First-principles data

[HSE06] TiGaH6 (space group R-3m): bulk modulus = 113 GPa
[MACE-MPA-0+D3(BJ) (machine-learned potential)] Mg5SnS4Te2 (space group P3m1) (remark: without LO-TO splitting): highest zone-center phonon = 370 cm-1
[PET-OMat-S (machine-learned potential)] Ni2AuAgSn4 (space group P2/m): bulk modulus = 81 GPa
[r2SCAN] Li2ZnTi3O8 (space group P213), +0.8% (001) biaxial strain: static dielectric constant = 30.7 [lab value: unstrained Li2ZnTi3O8 (P4332): static permittivity 26.68 (ceramic, microwave frequency, molten-salt powder, sintered at 975 C)]
[HSE06+D3] HgGaCl4 (space group P-1), under uniaxial strain of +2.4% in the [100] direction: computed smallest direct gap = 4.114 eV, energy relative to the unstrained cell = 0.319 meV/atom, uniaxial stress, positive in tension = 0.258 GPa
[r2SCAN+rVV10] FePtPdNi (space group P2/m): density of states within about 0.2 eV of the Fermi level = 0.697 states/eV per atom, mean Fermi velocity = 4.050 10⁵ m/s, spin polarisation near the Fermi level = -57.88 %, largest spin moment on one atom = 3.300 μB
[mBEEF] CdAl4SbAs3Se (space group Pm), +2.25% biaxial (100) strain at constant perpendicular cell length: hole mass (harmonic mean over directions) = 0.317 m_e
[HSE06] CuHg2InS4 (space group Cm): computed smallest direct gap = 0.683 eV
[HSE06+D3(BJ)] V3Se2Te4 (space group P3m1): magnetic moment = 0.34 μB/atom
[PBEsol+D3(BJ)] MgCdZn2O4 (space group P3m1) (remark: doubtful: it includes the strain energy of another functional's geometry): formation energy = -1.62 eV/atom
[EV93] C6H22Br4N2Sn (space group P-1), under an applied pressure of 3 GPa: electron effective mass = 1.36 m_e
[PBEsol] Rb2Sn2O3 (space group R-3m) (remark: doubtful): static dielectric constant = 10.5
[LDA] ordered ZrS0.5Se1.25Te0.25 (space group P3m1): density of states within about 0.4 eV of the Fermi level = 0.200 states/eV per atom
[MS0] GaAlPSb (space group P2/m): volume = 25.2 Å³/atom
[N12] TiW2O8 (space group P-3m1) (remark: doubtful: it includes the strain energy of another functional's geometry): formation energy = -2.28 eV/atom
[HSE06] fluorite-type neptunium dihydride, +2.4% (001) biaxial strain (remark: not the ground state): volume = 11.9 Å³/atom
[LDA] FePt5 (space group Cmmm), no spin: density of states within about 0.4 eV of the Fermi level = 1.814 states/eV per atom
[PBEsol] RuPtCoAl3 (space group P4mm), +3% (001) biaxial strain: lattice constant a = 3.077 Å, lattice constant c = 8.505 Å, density = 8.992 g/cm³, mean distance to the nearest neighbour = 2.565 Å, shortest distance from Co to its first shell of neighbours = 2.521 Å, longest distance from Co to its first shell of neighbours = 3.077 Å
[MACE-MPA-0 (machine-learned potential)] Fe6PtPdNi2 (space group P4mm), -4.5% biaxial strain in the (001) plane, other dimensions held: energy relative to the unstrained cell = 54.76 meV/atom, mean in-plane stress, positive in tension = -16.91 GPa
[PBEsol] K3BSb2 (space group C2/c): hole mass (harmonic mean over directions) = 0.629 m_e
[r2SCAN] magnesium silicon nitride (space group Cm), at the lattice parameters of MgGeN2: bulk modulus = 117 GPa [lab value: unstrained MgSiN2 (Pna21): bulk modulus 184 GPa (powder)]
[SCAN] Sr2PdAg (space group P4/mmm): density of states within about 0.2 eV of the Fermi level = 0.479 states/eV per atom, mean Fermi velocity = 5.928 10⁵ m/s
[r2SCAN+rVV10] TiIrCoAl (space group F-43m) (remark: doubtful: it includes the strain energy of another functional's geometry): formation energy = -0.92 eV/atom
[LDA] C12H10AgN12 (space group P-1): density of states within about 0.4 eV of the Fermi level = 0.080 states/eV per atom
[r2SCAN] InBiTe2 (space group C2/c): density of states within about 0.2 eV of the Fermi level = 0.352 states/eV per atom
[HSE06] BePb3S2Se2 (space group R3m): computed band gap = 1.45 eV
[PBEsol] InGaMgO4 (space group R3m) (remark: without LO-TO splitting): highest zone-center phonon = 646 cm-1
[PBEsol] CaPb2O5 (space group P-1): formation energy = -1.49 eV/atom
[MACE-MPA-0 (machine-learned potential)] Ti2Sn (space group P63/mmc): shear modulus (Hill average) = 65.56 GPa, Young's modulus (Hill average) = 169.7 GPa, elastic constant C11 = 245.8 GPa, elastic constant C12 = 131.3 GPa, elastic constant C13 = 52.23 GPa, elastic constant C33 = 278.1 GPa
[PBEsol] 6H-zinc sulphide: lattice constant a = 3.788 Å, lattice constant c = 18.58 Å, density = 4.205 g/cm³, mean distance to the nearest neighbour = 2.320 Å [lab value: a = 3.82, c = 18.71 Å (6H), density 4.099 g/cm³ (6H)]
[PBEsol] Pb4Ge7C5 (space group Pm), under an applied pressure of 5 GPa: density of states within about 0.4 eV of the Fermi level = 0.273 states/eV per atom
[vdW-DF3-opt1] CuAg7 (space group Fm-3m), +2% (100) biaxial strain: density of states within about 0.2 eV of the Fermi level = 0.277 states/eV per atom